Computed values

Formula, Symmetry, Case, Functional, Remark, Result, experiment
Rb₂SiSb₂, "Ibam, no. 72", "biaxial ε∥ = -0.5%, (010) plane", r2SCAN+D3(BJ)-ATM, -, calculated minimum direct band gap 1.020 eV, -
ordered Hf₀.₂₅Zr₀.₂₅Ti₀.₅Se₂, -, "two-dimensional structure, uniaxial strain of +0.5% in the sheet plane, transverse to the shortest primitive vector", GW (G0W0 from r2SCAN), -, calculated minimum direct band gap 1.013 eV, -
C₆H₇NO₃, "P2₁/m, no. 11", -, HLE17, -, calculated minimum direct band gap 3.568 eV, -
C₆H₁₂Cl₂HgN₄Te₃, "P1̄, no. 2", -, r2SCAN+rVV10, -, calculated minimum direct band gap 1.962 eV, -
ordered MgGa₀.₅Al₁.₅O₄, "R3m, no. 160", "biaxial ε∥ = -1.2%, (101̄0) plane", GW (G0W0 from r2SCAN), -, calculated minimum direct band gap 6.800 eV, -
C₆H₁₁AuCl₂S₃, "P2₁2₁2₁, no. 19", -, HSE06+D3, -, calculated minimum direct band gap 4.716 eV; harmonic average of the effective mass of holes over crystal directions 4.886 m_0, -
ordered WS₀.₅SeTe₀.₅, "P3m1, no. 156", "+1.6% biaxial strain parallel to (0001), zero out-of-plane strain", HSEsol, -, calculated minimum direct band gap 1.049 eV, -
Ba₂HFBr₂, "P4̄m2, no. 115", -, MVS, -, calculated minimum direct band gap 4.611 eV, -
GeSe2, I-42d, -, PBEsol+D3(BJ), -, calculated minimum direct band gap 1.786 eV, GeSe2 (P21/c): band gap = 2.5 eV (crystalline)
TiSOCl₆, "P1̄, no. 2", "-3% biaxial strain parallel to (001), zero out-of-plane strain", HSE06+D3(BJ), -, calculated minimum direct band gap 3.677 eV, -
CSe₂, "P4₂/mnm, no. 136", "[110], [001] shear strain component = +1.5%", HSEsol, -, calculated minimum direct band gap 3.210 eV, -
TiCl₂, "Fmm2, no. 42", -, LDA, -, calculated minimum direct band gap 1.066 eV, -
tetradymite (Bi₂Te₂S), -, -, rev-vdW-DF2, -, calculated minimum direct band gap 0.174 eV, "band gap = 0.22 eV (polycrystal, from the Seebeck coefficient against temperature)"
BeZnSeTe, Pmm2, -3% biaxial strain in the (010) plane, AM05, -, calculated minimum direct band gap 1.052 eV, -
TlOI, "Pmmn, no. 59", -, HSE06+D3(BJ), -, calculated minimum direct band gap 0.988 eV, -
SeO₂, "P2₁, no. 4", -, QSGW, -, calculated minimum direct band gap 6.061 eV, -
MgSn₃C₄N₈, "R3̄m, no. 166", -, DSH, -, calculated minimum direct band gap 2.952 eV, -
Hf₂Te₃OCl₄, "Cm, no. 8", -, HSEsol, -, calculated minimum direct band gap 1.919 eV, -
chalcopyrite CuGaTe₂, -, -, evGW0@r2SCAN, -, calculated minimum direct band gap 1.231 eV, "band gap = 1.2 eV (chalcopyrite, 300 K)"
C₇H₁₀O₅, "P1, no. 1", -, PBEsol+D3(BJ), -, calculated minimum direct band gap 4.743 eV, -
LaSeO, "Cmce, no. 64", using the LaSO cell parameters, r2SCAN, -, calculated minimum direct band gap 1.811 eV, -
Al3N2As, Cmc21, -, DD-r2SCANH, -, calculated minimum direct band gap 3.371 eV, -
C₉H₁₁ClN₂O, "P1̄, no. 2", pressurized to 0.5 GPa, r2SCAN+D3(BJ), -, calculated minimum direct band gap 2.946 eV, -
C₆Br₆, "P2₁/c, no. 14", using the C₆Cl₆ cell parameters, HSE06+D3(BJ), doubtful: the cell isn't fully relaxed, calculated minimum direct band gap 3.621 eV, -